Computed values

ferroelectric tin thiohypodiphosphate was studied in DFT (PBEsol), where its volume equals 22.2 Å³/atom. In experiments on Sn2P2S6 (Pc), the volume is 22.86 Å³/atom (diffraction).